Computed values

With HSE06, we obtain for half-Heusler ZrNiGe (space group F-43m) a calculated energy gap of 0.8 eV.
Calculations on CCaO3 (space group C222_1) with HSE06 yield a calculated energy gap of 7.8 eV.
With HSE06, we obtain for Ag3Cs2F12Zr (space group C2) a calculated energy gap of 2.6 eV.
Calculations on MgVO2 (space group Fd-3m) with r2SCAN yield a calculated energy gap of 1.9 eV.
Calculations on SrCa2In2N4 (space group P21/m) with r2SCAN yield a calculated energy gap of 0.0 eV.
With r²SCAN+rVV10, we obtain for Bi4CaMg3Zn2 (space group C2/m) a calculated energy gap of 0.0 eV.
Calculations on Fe3LuScV (space group P2_13) with r2SCAN yield a calculated energy gap of 0.0 eV.
With HSE06, we obtain for Cs2HgRb2S2 (space group R-3m) a calculated energy gap of 3.0 eV.
With r2SCAN, we obtain for O5RuZn3 (space group Pmma) a calculated energy gap of 0.5 eV.
With HSE06, we obtain for Fe4O9Rh2 (space group P-3c1) a calculated energy gap of 2.2 eV.
In the lab, Tm2S3 (cubic) shows a band gap of 2.43 eV. Calculations on Tm2S3 (space group Pnma) with r²SCANh (remark: 4f levels left out) yield a calculated energy gap of 1.5 eV.
With HSE06, we obtain for Hf2NbO6 (space group P2_1/c) a calculated energy gap of 1.3 eV.
With r²SCAN+rVV10, we obtain for In2O6SnZn (space group R3) a calculated energy gap of 1.8 eV.
With HSE06, we obtain for MgInGaO4 (space group R3m) a calculated energy gap of 3.8 eV.
Calculations on Cu4PdO5 (space group Cccm) with HSE06 yield a calculated energy gap of 2.8 eV.
Calculations on CuF4Sc2Te2 (space group P2_1/c) with r²SCAN+rVV10 yield a calculated energy gap of 0.0 eV.
With r2SCAN, we obtain for VO2F (space group C2) a calculated energy gap of 1.6 eV.
Calculations on AgBiF4 (space group I4_1/amd) with HSE06 yield a calculated energy gap of 4.8 eV.
In experiments on Li2O (Fm-3m), the optical gap is 6.6 eV (optical absorption). With HSE06, we obtain for Li2O (space group P-6) a calculated energy gap of 6.9 eV.
With r2SCAN, we obtain for AgGePd3 (space group Amm2) a calculated energy gap of 0.0 eV.
With PBEsol, we obtain for CFe2MnV3 (space group Fd-3m) a calculated energy gap of 0.0 eV.
With r²SCAN0, we obtain for BeF2 (space group P42/m) a calculated energy gap of 11.7 eV.
Calculations on AlCu2FeO4 (space group P-3m1) with r²SCAN+U yield a calculated energy gap of 1.4 eV.
Calculations on perovskite CaO3Pb with an optimally tuned hybrid with spin-orbit coupling yield a calculated energy gap of 2.1 eV.